Computed values

## laitakarite (Bi4Se3), Fe_Bi center (3-fold site), 25% Fe-doped
rVV10 results
remark: doubtful: the moment doesn't fit the electron count, so bands are partly filled on this k-mesh
total magnetic moment per cell: 2.25 μB
maximum site-projected spin moment: 2.478 μB

## Ta4W5 (#139), (101) face, 6.1 Å thick film
DFT (PBEsol) results
WF: 4.17 eV

## BiIO3Te (#14), Sn_Bi center, sublattice concentration 1/4
HSE06+D3(BJ) results
remark: doubtful: it includes the strain energy of another functional's geometry
substitutional energy: 0.66 eV

## ordered Mg0.75Zn0.25O (#44), (100) face, 8.7 Å thick film
HSE06 hybrid DFT results
surface energy σ: 1.21 J m-2

## AsCuKNa (#11)
r2SCAN meta-GGA results
unit-cell parameter a: 5.655 angstrom
cell parameter along the b axis: 5.391 angstrom
c-axis length: 6.557 angstrom

## InPtRhSc, (100)-oriented film, roughly 11 Å in thickness, outermost In sites occupied by Ga
DFT (PBEsol) results
WF: 4.01 eV

## NTi2Zr (#65), Nb_Ti center, sublattice concentration 1/18
r2SCAN+D3(BJ)-ATM+SOC results
remark: doubtful: it includes the strain energy of another functional's geometry
substitutional energy: 0.45 eV

## Gd2O5Zr (#63)
DFT (PBEsol) results
hole effective mass (harmonic mean over directions): 1.671 m_e
GH: 42.82 GPa
E_Hill: 116.9 GPa
maximum site-projected spin moment: 6.833 μB
Poisson's ratio (Hill): 0.365
isotropic aggregate VP: 5.629 km s⁻¹

## tantalum(IV) selenide (#166), nanosheet, 1L nanosheet
LDA+SOC results
average DOS within approximately ±0.2 eV of the Fermi level: 0.627 states/eV per atom

## AgInSe3Zn (#8)
SevenNet-0 (machine-learned potential) results
incompressibility: 45 GPa

## alpha-vanadia (#59), Pb_V center, sublattice concentration 1/8
HSE06 hybrid DFT results
remark: doubtful: the cell isn't fully relaxed
calculated max. energy gap near EF: 3.220 eV
calculated HOMO-LUMO gap: 3.220 eV
total magnetic moment per cell: 1 μB
maximum site-projected spin moment: 0.924 μB
experiment: undoped V2O5 (orthorhombic Pmmn): optical gap = 2.11 eV (powder, 300 K, UV-vis diffuse reflectance)

## NbPd2Pt5 (#139), Vac_Pt[0] center (next to 4 Nb and 8 Pt), 32-atom supercell, referenced to the pure elements
OFR2 results
remark: doubtful: it includes the strain energy of another functional's geometry
formation energy: 1.33 eV

## B2VW2 (#127), H_i[0] center, 30-atom supercell, referenced to the pure elements
r2SCAN meta-GGA results
formation energy: 0.95 eV

## IrSn2 (#225), Bi_Sn center, sublattice concentration 1/16
PET-OMAD-S (machine-learned potential) results
substitutional energy: 0.68 eV

## Pt5Sn2 (#123), Bi_Sn center (12-fold site), 25% Bi-doped
r2SCAN meta-GGA results
unit-cell parameter a: 4.033 angstrom
c-axis length: 7.712 angstrom
average distance from the dopant site to its 12 nearest neighbors: 2.890 angstrom
per-atom volume change ΔV/V0: 2.104 %

## FeGeO3 clinopyroxene (C2/c), (001) surface, 5.0 Å film
r2SCAN+rVV10 results
net magnetization: 0.80 Bohr magnetons per atom

## Zr4NiBi2 (I4/mcm), (101) surface, 6.9 Å film
HSE06 hybrid DFT results
WF: 3.44 eV

## Ag6O8SSi (#141)
v2-sregTM results
calculated max. energy gap near EF: 0.929 eV

## titanium orthosilicate (#186)
PBEsol+U results
electron band mass: 3.14 m_e

## ZrSi3O8 (Cmmm), neutral O vacancy (next to 3 Si), 24-atom cell, from the pure elements
r2SCAN meta-GGA results
formation energy: 6.51 eV

## Pt5SnSb (P4/mmm), In substituting for Sb, 1 in 4
r2SCAN meta-GGA results
remark: doubtful: the average over energy may be far from the value at the Fermi level itself, and can even change the other way
average DOS within approximately ±0.4 eV of the Fermi level: 0.296 states/eV per atom

## AgAu2InMg2Y3 (#8), Pd_Au center, sublattice concentration 1/6
HSE06 hybrid DFT results
substitutional energy: -0.16 eV

## Mg3Pb5S7Se (#8), Te_S center (site 7 of 7), sublattice concentration 1/21
r2SCAN meta-GGA results
substitutional energy: 0.98 eV

## Chevrel-phase Mo3Se4
vdW-DF-cx results
calculated max. energy gap near EF: 1.100 eV
calculated HOMO-LUMO gap: 0.000 eV
experiment: band gap = 0 eV (Chevrel phase, a metal, no gap)